Within PBEsol, monoclinic AuAgTe$_4$ [P2/c] is found to have a volume per atom of 26.8 Å³ per atom. As measured, it has a volume of 27.81 Å³/atom (diffraction).